Q: What does r2SCAN give for In6AlSb7 (R3) (remark: doubtful: it includes the strain energy of another functional's geometry)?
A: The formation energy is -0.24 eV/atom.

Q: What does MACE-MPA-0 (machine-learned potential) give for ilmenite-type LiTaO3?
A: The formation energy is -2.84 eV/atom.
Experimentally, LiTaO3 (rhombohedral, R3c) has a formation enthalpy of -1416 kJ/mol (powder, 298 K, oxide melt solution calorimetry with thermochemical cycle).

Task: estimate the PBEsol result for YCuAl (P-62m).
Answer: formation energy -0.47 eV/atom

Task: estimate the r2SCAN result for Li7VO6 (R3) (remark: doubtful: it includes the strain energy of another functional's geometry).
Answer: formation energy -2.14 eV/atom

Task: estimate the r2SCAN+rVV10 result for VSTe (P3m1) (remark: doubtful: it includes the strain energy of another functional's geometry).
Answer: formation energy -0.76 eV/atom

Task: estimate the PET-OMat-S (machine-learned potential) result for Ag3CuCo2Sn2 (P-4m2).
Answer: formation energy 0.18 eV/atom

Q: What does MACE-MPA-0 (machine-learned potential) give for BiO2 (P42/mnm) (started as Imma)?
A: The formation energy is -1.16 eV/atom.

Q: What does MS2 give for zinc-blende Si0.5Ge0.5 (remark: doubtful: it includes the strain energy of another functional's geometry)?
A: The formation energy is 0.05 eV/atom.

Q: What does PBE give for Tm3NiB4 (Immm, #71)?
A: The formation energy is -0.23 eV/atom.

Q: What does PET-OMat-S (machine-learned potential) give for RbSr2AsBr2 (P-6m2, #187)?
A: The formation energy is -1.62 eV/atom.

Task: estimate the PBEsol result for CrNbS4 (Cmmm, #65).
Answer: formation energy -0.76 eV/atom

Q: What does PET-OMAD-S (machine-learned potential) give for Ag3SBr (R3, #146)?
A: The formation energy is -0.16 eV/atom.

Task: estimate the LDA result for LuBiAl2O6 (P4/mmm).
Answer: formation energy -3.03 eV/atom

Q: What does LDA give for GaSc3O6 (R3, #146) (remark: doubtful: it includes the strain energy of another functional's geometry)?
A: The formation energy is -3.45 eV/atom.

Task: estimate the MACE-MPA-0 (machine-learned potential) result for PbSc2B2S7 (R32, #155).
Answer: formation energy -0.86 eV/atom

Q: What does SevenNet-0 (machine-learned potential) give for Co3Pt2Ni3 (Pm, #6)?
A: The formation energy is 0.05 eV/atom.

Task: estimate the PET-OMAD-S (machine-learned potential) result for LiBe2Ge2 (P4/nmm).
Answer: formation energy -0.03 eV/atom

Q: What does PBE give for Pb2ZrTiO6 (Fm-3m)?
A: The formation energy is -2.33 eV/atom.

Q: What does SevenNet-0 (machine-learned potential) give for Ag2CuSn (Pmn21, #31)?
A: The formation energy is 0.02 eV/atom.

Q: What does PW91 give for SnSiO3 (R32, #155) (remark: doubtful: it includes the strain energy of another functional's geometry)?
A: The formation energy is -1.60 eV/atom.

Task: estimate the PBE result for Os2CdZn4Ga (R-3m, #166).
Answer: formation energy 0.32 eV/atom

Q: What does PBE give for ordered Ta0.5Nb0.5VO5 (Pm, #6)?
A: The formation energy is -2.46 eV/atom.

Task: estimate the PBE result for Lu3Cr2Ge3 (Cmcm, #63).
Answer: formation energy -0.51 eV/atom

Q: What does PET-OMAD-S (machine-learned potential) give for SbPbS2 (P63/mmc, #194)?
A: The formation energy is -0.11 eV/atom.

Q: What does r2SCAN give for TiRu2Al (P4/mmm, #123) (remark: doubtful: it includes the strain energy of another functional's geometry)?
A: The formation energy is -0.82 eV/atom.

Task: estimate the PW91 result for alpha-Na2MgPb (remark: doubtful: it includes the strain energy of another functional's geometry).
Answer: formation energy -0.17 eV/atom

Task: estimate the PBEsol result for Ir5CoAl6 (Cmmm, #65) (remark: doubtful: it includes the strain energy of another functional's geometry).
Answer: formation energy -0.89 eV/atom

Task: estimate the PBE result for TaNbO5 (I4mm, #107) (remark: doubtful: it includes the strain energy of another functional's geometry).
Answer: formation energy -2.57 eV/atom

Q: What does PBEsol give for Au2PdNiSi4 (Pm, #6)?
A: The formation energy is -0.24 eV/atom.

Q: What does PBE give for Ba2BiTaO6 (P4/mmm, #123)?
A: The formation energy is -2.37 eV/atom.

Q: What does LDA give for Ta2Mo2S7Se (P3m1) (remark: doubtful: it includes the strain energy of another functional's geometry)?
A: The formation energy is -1.11 eV/atom.

Q: What does PBEsol give for V2NiGaN (P4/mmm)?
A: The formation energy is -0.63 eV/atom.